Computed values

Formula, Symmetry, System, Theory, Result, experiment
D03 Cu3Al, -, uniaxially strained by -0.75% along [111], PBEsol, mean atomic volume 11.9 Å^3/atom, -
fluorite-type BaBr2, "Fm-3m, No. 225", -, rVV10, mean atomic volume 38.2 Å^3/atom, BaBr2 (Pnma): volume = 33.90 Å³/atom (diffraction)
3R beta-CuCNS, -, "+2% [11-20] uniaxial strain, lateral dimensions fixed", PBEsol, total (electronic + ionic) dielectric constant 5.7, -
BaPtZn2Ge, "I4mm, No. 107", -, PBEsol, frequency of the lowest Γ-point optical mode (negative values denote imaginary frequencies) 65.13 cm⁻¹; ρ_ph(300 K) in the ab plane 31.04 μΩ cm; phonon-limited electrical resistivity ρ_c at 300 K 20.25 μΩ cm; dimensionless electron–phonon coupling λ_el-ph 0.428; mean free path of electrons at 300 K 8.286 nm, -